1. cubic Br3Ca4ISi [P-43m, cubic]: PET-OMat-S (machine-learned potential) volume per atom 38 A^3/atom
2. h-BN [P63/mmc], -1% biaxial strain in the (0001) plane: LDA calculated Eg (direct) 3.487 eV [experiment: BN (hexagonal (h-BN), P63/mmc): smallest direct gap = 6.4 eV (film, 300 K, photocurrent spectroscopy)]